DFT results

* YAgSe$_{2}$ [P-42$_{1}$m, tetragonal]: PBEsol ΔE$_{f}$ -1.23 eV/atom
* NiAs-type ScTe, -1.5% biaxial strain parallel to (10-10), zero out-of-plane strain: PBEsol (remark: doubtful) average Fermi velocity 3.230 10⁵ m/s
* HgIn$_{2}$O$_{4}$ [Fd-3m, cubic]: HSEsol calculated band gap E$_{g}$ 1.53 eV
* Nb$_{3}$WPt$_{8}$ [Immm, orthorhombic]: PBEsol calculated band gap E$_{g}$ 0.00 eV
* fluorite-type MgF$_{2}$: PET-OMAD-S (machine-learned potential) atomic volume 10.0 Å3/atom [measured: MgF2 (P42/mnm): volume 10.73 Å³/atom (diffraction)]
* Hg2Tl4SeS [P2/m]: MACE-MPA-0 (machine-learned potential) (remark: doubtful: it relaxed to a cell whose proportions differ from the given one's by over 8%) incompressibility 8 GPa
* ScMn$_{2}$Ga$_{4}$ [I4/mmm, tetragonal]: r2SCAN calculated band gap E$_{g}$ 0.00 eV
* RuGa$_{2}$ [Fddd, orthorhombic], biaxial ε$_{∥}$ = +1%, (001) plane: r2SCAN atomic volume 14.2 Å3/atom
* Cu$_{2}$TiSe$_{2}$Te [Imm2, orthorhombic], biaxial ε$_{∥}$ = +1.5%, (001) plane: SCAN+rVV10 electron effective mass m* 1.21 m_0
* In2Ga3Al2P7 [R3m]: PBEsol ΔE$_{f}$ -0.37 eV/atom
* double perovskite Ba$_{2}$MnMoO$_{6}$: PBEsol (remark: doubtful) incompressibility 110 GPa
* CsCrSe$_{2}$ [R-3m, rhombohedral]: WC m$_{h}$* (harmonic average over directions) 1.219 m_0, polycrystalline shear modulus in the Voigt-Reuss-Hill approximation 28.49 GPa, Hill Young's modulus E$_{H}$ 71.57 GPa, c$_{11}$ 89.26 GPa, c$_{12}$ 25.22 GPa, c$_{13}$ 29.85 GPa